{"compound": "CaNH (calcium imide)", "space_group": "No. 62", "method": "evGW0", "calculated band-gap energy [eV]": 4.16}
{"compound": "Nb2MoSi2", "space_group": "No. 12", "method": "DFT (r2SCAN)", "calculated band-gap energy [eV]": 0.00}
{"compound": "BaS2", "space_group": "I4/mcm", "method": "hybrid DFT (HSE06)", "calculated band-gap energy [eV]": 2.38, "observed": "BaS2 (C2/c): band gap = 2.72 eV (nanostructure, diffuse reflectance)"}
{"compound": "RbInMo2O8", "space_group": "P-3", "method": "DD-r²SCANH with spin-orbit coupling", "calculated band-gap energy [eV]": 7.24}
{"compound": "Mg3Co2O6", "space_group": "No. 12", "method": "hybrid DFT (HSE06)", "calculated band-gap energy [eV]": 3.91}
{"compound": "Hg2OCl", "space_group": "C2/m", "method": "hybrid DFT (HSE06)", "calculated band-gap energy [eV]": 2.35}
{"compound": "BiAsO4 (bismuth arsenate)", "space_group": "No. 125", "method": "hybrid DFT (HSE06)", "calculated band-gap energy [eV]": 2.86}
{"compound": "Ag2Te (silver telluride)", "space_group": "No. 62", "method": "DFT (r2SCAN)", "calculated band-gap energy [eV]": 0.08, "observed": "Ag2Te (P21/c): band gap = 0.02 eV"}
{"compound": "KAg2P4", "space_group": "No. 139", "method": "DFT (r2SCAN)", "calculated band-gap energy [eV]": 0.00}
{"compound": "RbLi2AcF6", "space_group": "No. 123", "method": "DD-RSH-CAM with spin-orbit coupling", "calculated band-gap energy [eV]": 12.12}
{"compound": "Au3Si", "space_group": "No. 62", "method": "DFT (r2SCAN)", "calculated band-gap energy [eV]": 0.00}
{"compound": "Zr2CSe2", "space_group": "P-3m1", "method": "hybrid DFT (HSE06)", "calculated band-gap energy [eV]": 0.00}
{"compound": "Cs2Br3Cl3", "space_group": "No. 11", "method": "r²SCAN+rVV10", "calculated band-gap energy [eV]": 2.72}
{"compound": "Y4C2SeI2", "space_group": "No. 164", "method": "hybrid DFT (HSE06)", "calculated band-gap energy [eV]": 0.74}
{"compound": "SrBi2Al2O7", "space_group": "No. 12", "method": "hybrid DFT (HSE06)", "calculated band-gap energy [eV]": 4.12}
{"compound": "RbBr2F", "space_group": "No. 123", "method": "DFT (r2SCAN)", "calculated band-gap energy [eV]": 1.86}